Q: What does GGA-PBE give for KBaIrP2 (space group Cmcm, no. 63)?
A: The volume is 26 Å³ per atom.

Task: estimate the r²SCAN+rVV10 result for MoO3 (space group Cm, no. 8).
Answer: volume 14 Å³ per atom
Experimentally, MoO3 (Pnma) has a volume of 12.68 Å³/atom (diffraction).

Task: estimate the HSE result for CsClO4 (space group I41/amd, no. 141).
Answer: volume 20 Å³ per atom
When CsClO4 (F-43m) is measured, the volume is 21.01 Å³/atom (diffraction).

Q: What does r²SCAN give for Hf2TiNi9 (space group R-3m, no. 166)?
A: The volume is 12 Å³ per atom.

Q: What does r²SCAN+U give for CrICl2 (space group C2/m, no. 12)?
A: The volume is 28 Å³ per atom.

Q: What does r²SCAN give for Ba4AgCu2InO8 (space group I4/mmm)?
A: The volume is 16 Å³ per atom.

Q: What does r²SCAN+D4 give for Si2NH7 (space group P21, no. 4)?
A: The volume is 12 Å³ per atom.

Task: estimate the r²SCAN result for Mn5O6 (space group C2/m, no. 12).
Answer: volume 11 Å³ per atom